Simulation summary

formula & space group & case & experimental value & method & result \\
\hline
CoPt$_{3}$ & P4/nmm & - & Co0.25Pt0.75 (Pm-3m): saturation moment per atom = 0.61 μB & DFT (r2SCAN) & net spin moment 0.70 μ_B/atom \\
YScGe$_{2}$O$_{7}$ & C2 & - & - & HSEsol & theoretical VBM–CBM gap 5.79 eV \\
TiMo$_{2}$TaS$_{8}$ & P$\bar{6}$m2 & +1.6% uniaxial strain along [1-100], other dimensions held & - & HSE06+D3(BJ) & near-Fermi-level density of states (DOS, window half-width ≈ 0.4 eV) 0.201 states/eV per atom \\
GdNbO4 & C2/c & - & - & TASK & net spin moment 1.17 μ_B/atom \\
Ag$_{2}$In$_{2}$STe$_{3}$ & C2 & - & - & MACE-MPA-0 (machine-learned potential) & mean atomic volume 32.4 Å^3/atom \\
Co$_{9}$ZnGa$_{2}$ & P4/mmm & at 12 GPa & - & PBEsol+DMFT & maximum long-time d-shell magnetic moment in the paramagnetic phase 0.683 μ_B; largest equal-time local magnetic moment of any d shell 1.523 μ_B; quasiparticle mass enhancement factor m*/m$_{b}$ 2.110 \\
La$_{4}$Y$_{3}$AlO$_{12}$ & P$\bar{1}$ & - & - & PET-OMAD-S (machine-learned potential) & mean atomic volume 14.2 Å^3/atom \\
Sc2RuCu & Fm-3m & - & - & DFT (PBEsol) & near-Fermi-level density of states (DOS, window half-width ≈ 0.2 eV) 0.542 states/eV per atom; average Fermi velocity 5.498 10⁵ m/s \\
CBr$_{2}$S$_{4}$ & Pna2$_{1}$ & - & - & rVV10 & frequency of the lowest Γ-point optical mode (negative values denote imaginary frequencies) 24.24 cm^-1 \\
SrC$_{2}$ & C2/m & - & SrC2 (I4/mmm): volume = 19.09 Å³/atom (diffraction) & DFT (PBEsol) & mean atomic volume 18.8 Å^3/atom \\
Tl$_{3}$SeO$_{3}$F$_{3}$ & R3m & - & - & DFT (LDA) & electron band mass 0.31 mₑ \\
TaNbV$_{2}$O$_{6}$ & R3 & spins ferromagnetic & - & DFT (r2SCAN) & E$_{form}$ -2.62 eV per atom \\
C$_{20}$H$_{8}$N$_{2}$S$_{4}$ & P2$_{1}$ & at 1.5 GPa & - & HSE06+D3(BJ) & electron band mass 7.16 mₑ \\
Ti$_{3}$VNi$_{4}$ & P4/mmm & - & - & DFT (PBEsol) & E$_{form}$ -0.28 eV per atom \\
NbIrGa$_{5}$ & P4/mmm & at 15 GPa & - & hybrid DFT (HSE06) & theoretical VBM–CBM gap 0.00 eV \\
LaScO & P4/nmm & - & - & DFT (PBEsol) & mean atomic volume 24.5 Å^3/atom \\